GaAl₄P₅ (Cm, monoclinic), neutral vacancy on the Al sublattice (V_{Al}) (site 3 of 4), simulation box of 30 atoms / PBEsol (remark: doubtful: the moment doesn't fit the electron count, so bands are partly filled on this k-mesh) / total spin magnetic moment of the cell 1.371 μ_B / maximum site-projected spin moment 0.205 μ_B
Pt5Au3 (I4/mmm), Pd substituting for Au (next to 4 Au and 8 Pt), 1 in 12 / RPBE / density of states within about 0.4 eV of the Fermi energy 0.962 states/eV per atom
Fe₂Co₃Ga (P4/mmm, tetragonal) / PBEsol / ΔHf -0.1 eV/atom
WMoS₄ (Cm, monoclinic), free-standing 2D crystal, 2 monolayers / PBE+D3(BJ) (remark: doubtful) / effective mass of electrons 0.75 m0
Cu2Al3 (P-3m1), Au substituting for Cu, 1 in 12 / PBEsol / density of states within about 0.4 eV of the Fermi energy 0.266 states/eV per atom
Hf₂CH (R-3m, rhombohedral), F incorporated on the C sublattice (F_{C}), substitution level 1/7 / PBEsol / lattice constant a 3.256 Å / c 15.73 Å / average distance from the impurity site to the 6 nearest atoms 2.351 Å / ΔV/V (per-atom volumes) 0.079 %
monoclinic ZrO2 (P21/c), (010) surface, 10.5 Å film / HSE06@PBE / EA 1.3 eV [measured: ZrO2 (phase not stated): electron affinity = 2.5 eV]
Bi₂Te₃, neutral Bi antisite on the Te site (Bi_{Te}) (6-fold site) in a sheet, simulation box of 35 atoms / HSE06 (remark: doubtful) / total spin magnetic moment of the cell 1 μ_B
Ta3Nb (Fm-3m) / PET-OMAD-S (machine-learned potential) / compression modulus 169 GPa
Sr₃GaN₃(0001) (P6₃/m, hexagonal), 10.7 Å thick layer / PBEsol / mean NN distance 2.183 Å / z_max − z_min of the slab's atomic positions 8.186 Å / minimum interatomic distance 1.910 Å
Zn2BVAs4 (I-4), Si substituting for B, 1 in 4 / PBEsol / substitutional energy -0.9 eV
HfPtGe₂ (Pmn2₁, orthorhombic) / rev-vdW-DF2 / density of states within about 0.2 eV of the Fermi energy 0.392 states/eV per atom
Ge₄Si (C2/m, monoclinic), Bi incorporated on the Ge sublattice (Bi_{Ge}) (site 2 of 4), substitution level 1/24 / r²SCAN (remark: doubtful: it includes the strain energy of another functional's geometry) / substitutional energy 1.6 eV
Mg2Zn3O5 (R3m) / PBEsol+D3(BJ) (remark: doubtful: it includes the strain energy of another functional's geometry) / ΔHf -2.0 eV/atom
Ga₃AlN₃P(010) (Cm, monoclinic), 8.3 Å thick layer / r2SCAN+rVV10 / ionization energy 5.3 eV
rock-salt ZrC (Fm-3m, cubic) / PBE / lattice constant a 4.710 Å / ρ_calc 6.561 g/cc / mean NN distance 2.355 Å / minimum interatomic distance 2.355 Å [measured: a = 4.698 Å (polycrystal, X-ray diffraction), density = 6.56 g/cm³ (cubic, theoretical density)]
SnGeSe₂ (Pmc2₁, orthorhombic), free-standing 2D crystal, 3 monolayers / HSE06@PBE / theoretical smallest direct gap 1.248 eV
CdHg₃SeTe₃ (Cm, monoclinic) / Stillinger-Weber (force field) / GH 17.03 GPa / Young's modulus (Voigt–Reuss–Hill average) 45.32 GPa / maximum phonon frequency at Γ (simulation cell) 225.5 cm-1 / excess enthalpy over a mechanical mixture of Cm Cd₄SeTe₃ and Cm Hg₄SeTe₃ -9.297 meV per atom / Poisson's ratio (Voigt–Reuss–Hill average) 0.331 / vL (polycrystal) 2.982 km/s
CaHfSi₂(010) (Amm2, orthorhombic), 8.0 Å thick layer / rVV10 / density of states at the Fermi level 0.681 states/eV per atom
AlP (Imm2, orthorhombic), neutral vacancy on the P sublattice (V_{P}), biaxially strained by -1% in the (110) plane, supercell of 32 atoms, aluminum-rich / PBEsol / formation enthalpy 3.0 eV
delta′-NbN (P63/mmc), (10-10) surface, 10.2 Å film / LDA / E_vac − EF 4.0 eV [measured: NbN (phase not stated): work function = 3.92 eV]
WMo₃N₄ (P-3m1, trigonal), neutral C in an interstitial position (Cᵢ), simulation box of 32 atoms / LAK / density of states within about 0.4 eV of the Fermi energy 0.362 states/eV per atom
Al₄P₃As (R3m, rhombohedral) / PET-MAD-S 1.6 (machine-learned potential) / c44 39.98 GPa / Poisson's ratio (Voigt–Reuss–Hill average) 0.253 / empirically estimated Vickers hardness 6.853 GPa / vL (polycrystal) 7.109 km/s / vt (polycrystal) 4.090 km/s / elastic Debye temperature θD 489.4 K
Hf2TaC3 (Immm), (001) surface, 14.5 Å film / rev-vdW-DF2 / density of states within about 0.2 eV of the Fermi energy 0.327 states/eV per atom
TiRuO4 (Cmmm), (010) surface, 6.7 Å film / PBE / total magnetic moment per atom 0.3 Bohr magnetons per atom
Pd3P (Pnma) / PBE (remark: doubtful: it includes the strain energy of another functional's geometry) / ΔHf -0.4 eV/atom
half-Heusler TiPtGe, neutral vacancy on the Ge sublattice (V_{Ge}), 24-atom host supercell, chemical potentials taken from the elemental phases / PET-OMat-S+D3(BJ) (machine-learned potential) / formation enthalpy 4.0 eV
TiSnSe₄(110) (Imma, orthorhombic), 7.8 Å thick layer / r²SCAN (remark: doubtful: it includes the strain energy of another functional's geometry) / surface energy per unit area 0.2 J m⁻²
In₃GaSe₂S₂ (Pm, monoclinic) / r2SCAN+D3(BJ) / ΔHf -0.7 eV/atom
TiV₄Si₃(101) (I4/mcm, tetragonal), 10.6 Å thick layer / LDA / E_vac − EF 4.5 eV
NaMnO₂ (P-1, triclinic), Pt incorporated on the Mn sublattice (Pt_{Mn}), substitution level 1/8 / r²SCAN / total spin magnetic moment of the cell 3 μ_B / maximum site-projected spin moment 3.643 μ_B
Al3GaO6 (Cm) / PBEsol / excess enthalpy over a mechanical mixture of C2/m Al₂O₃ and C2/m Ga₂O₃ -3.296 meV per atom